DFT results

[DFT (PBEsol)] monoclinic ordered YAl0.5Ga0.5O3 (P21/c): average volume per atom = 10.5 Å3/atom
[HSE06 hybrid DFT] GaPO4 (I-4), +1.5% uniaxial strain along [110]: average volume per atom = 15.6 Å3/atom; vs experimental value: unstrained GaPO4 (P3121): volume = 12.60 Å³/atom (173 K, diffraction)
[DFT-LDA] tetragonal GePb4S3Se2 (I4mm): average volume per atom = 24.6 Å3/atom
[PET-OMat-S (machine-learned potential)] monoclinic barium scandium telluride (BaScTe3) (C2/m) (remark: doubtful: it relaxed to a cell whose proportions differ from the given one's by over 8%): average volume per atom = 39.4 Å3/atom
[HSE06 hybrid DFT] triclinic hafnium niobium vanadium sulfide (Hf2Nb5VS12) (P1): average volume per atom = 20.9 Å3/atom
[HSE06 hybrid DFT] rhombohedral scandium indium sulfide (Sc2InS) (R3m): average volume per atom = 20.9 Å3/atom
[r2SCAN meta-GGA] tetragonal FH2RbSr (P4/mmm): average volume per atom = 21.7 Å3/atom
[SOGGA] monoclinic ordered Cd0.2Zn0.8S0.4Te0.6 (Cm): average volume per atom = 24.9 Å3/atom
[r2SCAN+SOC] tetragonal tungsten digermanide (I4/mmm): average volume per atom = 15.1 Å3/atom
[GAM] rhombohedral ordered Mg0.2Zn0.8S0.2Se0.8 (R3m): average volume per atom = 24.5 Å3/atom
[SCAN+rVV10] monoclinic Ba2GeTe4 (P21/m): average volume per atom = 37.9 Å3/atom
[vdW-DF3-opt2] tetragonal Zr4FeNi intermetallic (I422): average volume per atom = 18.0 Å3/atom